1. Sr2HfO4 (Cmce, orthorhombic): HSE06 calculated least direct gap 5.56 eV
2. Na5InS4 (C2): r²SCAN calculated least direct gap 2.54 eV
3. RbAg4Cl5 (I-4, tetragonal): HSE06 calculated least direct gap 3.17 eV, density 3.76 g/cm³, energy above competing phases 18 meV/atom
4. TlBa2SbO6 (P-3m1, trigonal): HSE06 calculated least direct gap 2.19 eV
5. TlBiOF2 (P21/m, monoclinic): HSE06 calculated least direct gap 4.54 eV
6. Li3P (Fm-3m): LAK calculated least direct gap 4.36 eV
7. BaMn2S3 (Cmcm, orthorhombic): HSE06 calculated least direct gap 2.77 eV
8. Bi2Si3O9 (R3, rhombohedral): PBE calculated least direct gap 4.36 eV
9. DyCrO3 (dysprosium chromite) (Pnma, orthorhombic): PBE (remark: 4f levels left out) calculated least direct gap 1.53 eV [expt.: band gap 3.28 eV (powder, UV-Vis diffuse reflectance)]
10. KZn4Sb3O12 (R3): PBE calculated least direct gap 1.81 eV
11. Cs2YGaBr6 (Fm-3m, cubic): HSE06 calculated least direct gap 3.79 eV
12. Mn5H2F8 (I41md, tetragonal): r²SCAN+U calculated least direct gap 2.89 eV
13. Ca2ZrF8 (I-42m, tetragonal): HSE06 calculated least direct gap 8.90 eV
14. Ag2SrSiTe4 (I-42m, tetragonal): HSE06 calculated least direct gap 0.57 eV, density 5.61 g/cm³
15. LiAuF4 (lithium tetrafluoroaurate) (I4/mcm, tetragonal): HSE06 calculated least direct gap 3.98 eV
16. CsAc2CuS4 (Cmcm, orthorhombic): HSE06 calculated least direct gap 2.23 eV